DFT results

| compound | space group | case | method | remark | mean atomic volume [Å^3/atom] | measured |
|---|---|---|---|---|---|---|
| CaSr₂As₂ | P-3m1, #164 | - | LDA | - | 29.0 | - |
| Ti₄CoAg | P4/mmm, #123 | - | r2SCAN+rVV10 | - | 15.6 | - |
| CaPtAs₂O₈ | C2/m, #12 | -1% isotropic strain within the (001) plane | PET-MAD-S 1.6 (machine-learned potential) | - | 12.9 | - |
| Ga₉NAs₈ | P31m, #157 | - | r²SCAN | - | 21.2 | - |
| NbRhSn | F-43m, #216 | uniaxial strain ε = +1.5% along [111] | r²SCAN | - | 19.7 | unstrained NbRhSn (F-43m): volume = 19.21 Å³/atom (diffraction) |
| beta-gallium selenide | P6₃/mmc, #194 | uniaxial strain ε = -1.5% along [1-100] | LDA | - | 23.4 | unstrained GaSe (P63/mmc): volume = 24.13 Å³/atom (diffraction) |
| In₃GaSe₂S₂ | Cm, #8 | 1.5 GPa | PET-OMAD-S+D3(BJ) (machine-learned potential) | doubtful: it relaxed to a cell whose proportions differ from the given one's by over 8% | 21.2 | - |
| Ag2MgSiTe4 | I-42m | - | r2SCAN+rVV10 | - | 30.8 | - |
| zinc-blende cupric oxide | - | uniaxial strain ε = -2.4% along [110] | HISS | doubtful: the cells may differ in a second way, such as a distortion that only some of them made, so their differences needn't come from the stated change | 11.7 | unstrained CuO (C2/c): volume = 9.85 Å³/atom (diffraction) |
| MgAgNiAl | F-43m, #216 | - | LAK | - | 15.3 | - |
| Sn₂Pb₂SSe₂Te | Pmm2, #25 | - | PBEsol | - | 28.4 | - |
| BaCuSb | Cmcm, #63 | - | HISS | - | 29.4 | - |